| formula | symmetry | case | experiment | theory | remark | result |
|---|---|---|---|---|---|---|
| ordered Mg0.5Zn0.5S | No. 156 | uniaxial strain ∥ [1-100]: +1% | - | HSE06+BSE | - | n at 589 nm including e–h interaction 2.399 |
| WMoTiC3 | P-6 | - | - | r²SCAN | - | volume per atom 10 Å^3/atom |
| Sc2ZnO4 spinel | - | - | - | PBEsol | - | me* 0.43 m₀ |
| LiCaCoH6 | F-43m | +2% biaxial strain in the (110) plane | - | r²SCAN | - | total (electronic + ionic) dielectric constant 13 |
| chalcostibite CuSbS2 | No. 62 | - | thermal conductivity 1.5 W/(m K) (300 K) | r²SCAN | - | lowest zone-centre optic mode frequency (negative when imaginary) 35.13 cm⁻¹; κl,avg (300 K) 3.152 W/(m·K); isotropic average of the lattice thermal conductivity tensor at 300 K in the absence of isotopic disorder 3.162 W/(m·K) |
| RhLaAsO | No. 129 | - | - | MACE-MPA-0 (machine-learned potential) | - | polycrystalline shear modulus in the Voigt-Reuss-Hill approximation 42.08 GPa; E_VRH 110.2 GPa; elastic constant C11 180.5 GPa; elastic constant C12 82.39 GPa; elastic constant C13 72.71 GPa; elastic constant C33 100.1 GPa |
| rock salt InAs | No. 225 | -4.5% [110] uniaxial strain, lateral dimensions fixed | - | LDA | - | density of states within about 0.2 eV of the Fermi energy 0.541 states/eV per atom; Fermi velocity averaged over the Fermi surface 8.636 10⁵ m/s |
| InMnTi2 | No. 65 | - | - | HSE06 | - | density of states within about 0.4 eV of the Fermi energy 0.338 states/eV per atom |
| AlTi | No. 227 | - | - | HSE06 | doubtful; without LO-TO splitting | highest Γ-point phonon frequency 297 cm⁻¹ |
| VRbCl6 | No. 12 | - | - | PBEsol | - | calculated energy gap 0.8 eV |
| RhKSe2 | No. 166 | - | - | PBEsol | - | mh* (harmonic average over directions) 1.164 m₀ |
| GaTiSi | No. 63 | - | - | LDA | - | volume per atom 14 Å^3/atom |
| InAuCu2 | No. 123 | - | - | HSE06 | - | volume per atom 16 Å^3/atom |
| In2AgCuS4 | No. 82 | - | - | WC | - | enthalpy of formation -0.5 eV per atom |
| B2Al4P5As | No. 156 | - | - | r²SCAN | - | calculated density 2.763 g/cm^3; average nearest-neighbour interatomic distance 2.200 Å; cell parameter a 3.681 Å; lattice parameter c 18.40 Å; average of the 4 shortest interatomic distances from the B site 2.165 Å |
| ordered Hf0.5Ti1.5SiC3 | No. 156 | +0.75% isotropic strain within the (0001) plane | - | r²SCAN | - | lowest zone-centre optic mode frequency (negative when imaginary) 44.29 cm⁻¹ |
| HgRbCsF6 | No. 156 | - | - | PBEsol | doubtful: the average over energy may be far from the value at the Fermi level itself, and can even change the other way | density of states within about 0.2 eV of the Fermi energy 1.042 states/eV per atom |
| PtRh | No. 221 | - | - | HSE06 | - | density of states within about 0.2 eV of the Fermi energy 0.792 states/eV per atom; Fermi velocity averaged over the Fermi surface 7.035 10⁵ m/s |
| BiNa3Se4 | No. 121 | - | - | MACE-MPA-0 (machine-learned potential) | - | volume per atom 34 Å^3/atom |
| Al5W | No. 167 | - | - | LDA | - | density of states within about 0.4 eV of the Fermi energy 0.264 states/eV per atom |
| HfGeTe | No. 129 | - | - | AM05 | - | lowest zone-centre optic mode frequency (negative when imaginary) 79.33 cm⁻¹ |
| In2CaSe4 | No. 97 | - | - | PET-OMAD-S (machine-learned potential) | - | elastic constant C44 16.24 GPa; polycrystalline Poisson's ratio ν (Hill average) 0.296; aggregate compressional wave velocity VP 3.262 km/s; transverse acoustic velocity vT in polycrystalline form 1.755 km/s; Debye temperature (elastic) 195.2 K |
| Hf2BiNaO6 | No. 44 | uniaxial strain ∥ [001]: +1% | - | HISS+SOC | - | lowest zone-centre optic mode frequency (negative when imaginary) 53.57 cm⁻¹ |
| ordered Zr0.5Ti0.5O2 | No. 5 | +1.5% isotropic strain within the (001) plane | unstrained Zr0.5Ti0.5O2 (zirconium titanate, Zr/Ti disordered, Pbcn): highest zone-centre phonon 790 cm⁻¹ (powder, Raman spectroscopy) | r²SCAN | without LO-TO splitting | highest Γ-point phonon frequency 646 cm⁻¹ |